B2 W₀.₅Mo₀.₅(1 1 0) surface, 8.9 Å thick film
functional: PET-MAD-S 1.6 (machine-learned potential)
surface formation energy: 3.24 J/m^2

ordered Na₀.₇₅Li₀.₂₅I (P-43m)
functional: DFT (PBE)
a-axis length: 6.977 Å

CuPt-ordered In₀.₅Al₀.₅P(11-20) surface (R3m), 8.0 Å thick film
functional: DFT (PBEsol)
surface formation energy: 0.78 J/m^2

Si₂CGe(11-20) surface (P3m1), 5.1 Å thick film
functional: DFT (PBEsol)
surface formation energy: 0.79 J/m^2

Hf₂ZrS₆, two-dimensional (2D) nanosheet
functional: DFT (PBE)
conduction band minimum below the vacuum level: 5.13 eV

orthorhombic platinum silicide(0 0 1) surface, 11.8 Å thick film
functional: DFT (PBEsol)
vacuum work function: 4.78 eV
experimental value: PtSi (Pnma): work function = 5.4 eV (300 K)

bromellite (beryllium oxide)
functional: SCAN
remark: doubtful: it includes the strain energy of another functional's geometry
formation energy: -3.08 eV atom⁻¹
experimental value: formation enthalpy = -599 kJ/mol (298 K)

Ru3TiAl2 (P-3m1)
functional: WC
density of states within about 0.4 eV of the Fermi energy: 0.596 states/eV per atom

In₄TeSeS₂ (Cm), two-dimensional (2D) nanosheet, thickness 1 layer
functional: DFT-LDA
mh* (harmonic average over directions): 0.258 m_0

ordered Mg₀.₅Zn₀.₅O(11-20) surface (R-3m), 4.6 Å thick film
functional: DFT (PBEsol)
vacuum work function: 4.33 eV

MgCuSn(1 1 0) surface (F-43m), 11.0 Å thick film
functional: DFT (PBE)
calculated band gap Eg: 0.00 eV

TaSiC₂(11-20) surface (P3m1), 4.8 Å thick film
functional: DFT (PBE)
surface formation energy: 1.89 J/m^2

molybdenum ditelluride, two-dimensional (2D) nanosheet
functional: WC
conduction band minimum below the vacuum level: 3.77 eV

magnesium oxide(0 0 1) surface (Pm-3n), 6.6 Å thick film
functional: HSEsol
calculated minimum direct band gap: 1.655 eV
experimental value: bulk MgO (magnesia, Fm-3m): band gap = 7.8 eV

hcp Fe (P63/mmc), (0001) surface, 21.1 Å film
functional: DFT (PBEsol)
remark: doubtful
surface formation energy: 3.31 J/m^2
experimental value: Fe (phase not stated): mean surface energy = 2.1 J/m² (generally measured just below melting point)

ScZrGa₂Ge₂ (C2), Hf-for-Sc substitution (Hf_{Sc}), 1 in every 6 substituted
functional: DFT (PBEsol)
density of states within about 0.4 eV of the Fermi energy: 0.412 states/eV per atom

HfSn₂S₆ (R-3), two-dimensional (2D) nanosheet, thickness 1 layer
functional: HSE06@PBE
calculated band gap Eg: 1.98 eV

Mn3Ir (P63/mmc), (0001) surface, 4.0 Å film
functional: DFT (PBE)
remark: doubtful
vacuum work function: 4.87 eV

IrRhAl₂ (P4/mmm)
functional: PET-MAD-S 1.6 (machine-learned potential)
formation energy: -1.10 eV atom⁻¹

scandium tantalate (P-1)
functional: r2SCAN meta-GGA
volume per atom: 11.0 Å³ per atom

zinc selenide(1 1 0) surface, 6.0 Å thick film
functional: DFT (PBEsol)
conduction band minimum below the vacuum level: 3.74 eV
experimental value: electron affinity = 4.12 eV ((110) face, photoemission ionisation energy minus band gap)

ZrTaCN(11-20) surface (P3m1), 4.7 Å thick film
functional: DFT (PBE)
average nearest-neighbor distance: 2.074 Å
distance between the top and bottom atomic planes of the slab: 3.129 Å
shortest nearest-neighbor distance: 2.003 Å

YVAl₆(1 0 0) surface (I4mm), 8.0 Å thick film
functional: DFT (PBEsol)
surface formation energy: 1.41 J/m^2

magnesium titanate (C2/m)
functional: MACE-MPA-0 (machine-learned potential)
G_VRH: 63.51 GPa
E_VRH: 166.8 GPa
maximum phonon frequency at Γ (simulation cell): 829.6 1/cm